{"formula": "Hf2AuCuSi4", "sg": "P-4m2", "case": "Ag(Cu), 1 in 4", "xc": "AM05", "remark": "doubtful: it includes the strain energy of another functional's geometry", "substitution energy [eV]": 0.81}
{"formula": "HfZr2TiO8", "sg": "I-42m", "xc": "PBEsol", "ε_s": 38.6}
{"formula": "tetragonal perovskite SRO", "sg": "I4/mcm", "xc": "PBEsol", "unit cell dimension a [Å]": 5.489, "c lattice constant [Å]": 7.910, "density ρ [g/cc]": 6.597, "mean nearest-neighbor separation [Å]": 2.086, "Ru–neighbour distance averaged over the 6 closest atoms [Å]": 1.975, "expt.": "SrRuO3 (orthorhombic perovskite, Pnma): density = 6518 kg/m³"}
{"formula": "aluminum nitride (AlN)", "sg": "F-43m", "xc": "r2SCAN", "remark": "doubtful: it includes the strain energy of another functional's geometry", "heat of formation [eV/atom]": -1.67, "expt.": "AlN (hexagonal, P63mc): formation enthalpy = -318 kJ/mol (298 K)"}
{"formula": "Ti4TeS3", "sg": "P-6m2", "case": "Va(S) (q = 0) (site 1 of 2), 32-atom cell", "xc": "PBE", "mean outward displacement of first-shell atoms from the defect site [Å]": 0.068, "displacement d_max of the most displaced host atom [Å]": 0.141}
{"formula": "PdAu (11-20) surface", "sg": "R-3m", "case": "7.2 Å film", "xc": "PET-MAD-S 1.6 (machine-learned potential)", "specific surface energy [J/m²]": 1.44}
{"formula": "chalcopyrite copper gallium selenide (110) surface", "case": "12.0 Å film", "xc": "HSEsol", "calculated lowest direct band-gap energy E_dir [eV]": 1.754, "expt.": "bulk CuGaSe2 (chalcopyrite, I-42d): band gap = 1.67 eV (direct)"}
{"formula": "K2SnGeSb2", "sg": "P3m1", "case": "In(Sn) (site 1 of 2), 1 in 8", "xc": "r2SCAN+D3(BJ)", "remark": "doubtful: it includes the strain energy of another functional's geometry", "substitution energy [eV]": 0.59}
{"formula": "Nb2AlC MAX phase", "case": "C(i) (q = 0), 32-atom cell, from the pure elements", "xc": "PBE", "E_form [eV]": 0.93}
{"formula": "titania (TiO2)", "sg": "Pnma", "case": "(001) facet, 9.0 Å film", "xc": "PBEsol", "CBM depth below vacuum [eV]": 4.05, "expt.": "TiO2 (rutile, P42/mnm): electron affinity = 3.9 eV (approximate)"}
{"formula": "LuScSi2O7", "sg": "C2", "case": "Va(Si) (q = 0), 33-atom cell", "xc": "r2SCAN", "total spin moment m_s of the cell [μ_B]": 4, "maximum atom-resolved spin moment [μ_B]": 0.930}
{"formula": "CsKRb2Zr2F12", "sg": "P3m1", "xc": "r2SCAN", "remark": "doubtful", "hole effective mass (harmonic mean over directions) [m0]": 7.755}
{"formula": "RuNiAl4", "sg": "R-3m", "case": "Co substituting for Ru, 1 in 4", "xc": "PBEsol", "density of states within about 0.4 eV of the Fermi energy [states/eV per atom]": 0.493}
{"formula": "vaesite (nickel disulfide)", "case": "(001) facet, 8.3 Å film", "xc": "MACE-MPA-0 (machine-learned potential)", "specific surface energy [J/m²]": 0.21}
{"formula": "gallium antimonide (GaSb)", "case": "(110) film, about 13 Å thick, with N for the outermost Sb", "xc": "PBE", "mean nearest-neighbor separation [Å]": 2.363, "separation of the outermost nuclei along the surface normal [Å]": 9.423, "shortest interatomic distance between a substituted site and the remainder of the film [Å]": 1.915}
{"formula": "AlSe", "sg": "C2/m", "case": "sheet, 2 layers", "xc": "CHGNet 0.3.0+D3(BJ) (machine-learned potential)", "cleavage energy E_cl [J/m²]": 0.60}
{"formula": "akimotoite (magnesium metasilicate)", "case": "(0001) facet, 9.2 Å film", "xc": "PBE+D3(BJ)", "calculated lowest direct band-gap energy E_dir [eV]": 5.035, "expt.": "bulk MgSiO3 (enstatite, Pbca): band gap = 8.8 eV (300 K, normal-incidence specular reflectance)"}
{"formula": "CoNiSi4 (101) surface", "sg": "P4/mmm", "case": "9.2 Å film", "xc": "WC", "calculated bandgap energy [eV]": 0.00}
{"formula": "TaW (100) surface", "sg": "Cmmm", "case": "8.1 Å film", "xc": "r2SCAN", "density of states within about 0.2 eV of the Fermi energy [states/eV per atom]": 1.016}
{"formula": "In5GaSe6", "sg": "Cm", "xc": "PET-OMAD-S+D3(BJ) (machine-learned potential)", "Voigt–Reuss–Hill shear modulus [GPa]": 18.76, "modulus of elasticity (Hill average) [GPa]": 47.88, "isotropic Poisson ratio (VRH)": 0.276}
{"formula": "niobium phosphide (NbP)", "sg": "I41md", "case": "(110) facet, 3.5 Å film", "xc": "PBE", "remark": "doubtful: it includes the strain energy of another functional's geometry", "specific surface energy [J/m²]": 2.07}
{"formula": "MgSc2Ga2", "sg": "P4/mbm", "xc": "PBEsol", "average volume per atom [Å³ per atom]": 19.4, "expt.": "volume = 20.07 Å³/atom (293 K, diffraction)"}
{"formula": "alpha-tantalum hemicarbide", "sg": "P-3m1", "case": "substitutional vanadium on the tantalum site, 1 in 18", "xc": "PBEsol", "unit cell dimension a [Å]": 3.087, "c lattice constant [Å]": 4.907, "mean distance between the dopant and its 3 nearest neighbours [Å]": 2.098, "change in average atomic volume [%]": -1.001}
{"formula": "Sn2SiGe3 (010) surface", "sg": "Cm", "case": "8.4 Å film, hydrogen-capped", "xc": "PBEsol", "ionisation energy [eV]": 4.51}
{"formula": "ZrHfTi2O8", "sg": "P-1", "xc": "MACE-MPA-0 (machine-learned potential)", "ΔH_mix relative to ZrTi3O8 (C2/m) and ZrHf3O8 (C2/m) [meV/atom]": 11.32}
{"formula": "Si2CGe", "sg": "P3m1", "case": "(11-20) surface, 8.6 Å film", "xc": "r2SCAN", "specific surface energy [J/m²]": 0.32}
{"formula": "NaLiTaNbO6", "sg": "C2", "xc": "PW91", "remark": "doubtful: it includes the strain energy of another functional's geometry", "heat of formation [eV/atom]": -2.63}
{"formula": "SiGe", "sg": "Iba2", "case": "As(Si), 25% As", "xc": "GFN1-xTB (tight binding)", "remark": "doubtful: this method may have relaxed the cell to another structure than the given one", "density of states within about 0.4 eV of the Fermi energy [states/eV per atom]": 0.303}
{"formula": "TiTaSi2 (11-20) surface", "sg": "R-3m", "case": "5.4 Å film", "xc": "PET-OMat-S (machine-learned potential)", "specific surface energy [J/m²]": 1.79}
{"formula": "SiC", "sg": "P3m1", "case": "(11-20) surface, 4.6 Å film", "xc": "PBE", "mean nearest-neighbor separation [Å]": 1.687, "z_max − z_min of the slab's atomic positions [Å]": 3.120, "shortest interatomic distance [Å]": 1.384}
{"formula": "SnPb3C2Ge2 (11-20) surface", "sg": "P3m1", "case": "10.3 Å film", "xc": "PBE", "specific surface energy [J/m²]": 0.44}
{"formula": "Mg4TeSe3", "sg": "P-43m", "case": "As(Se), 1 in 12", "xc": "TPSS", "total spin moment m_s of the cell [μ_B]": 1, "maximum atom-resolved spin moment [μ_B]": 0.270}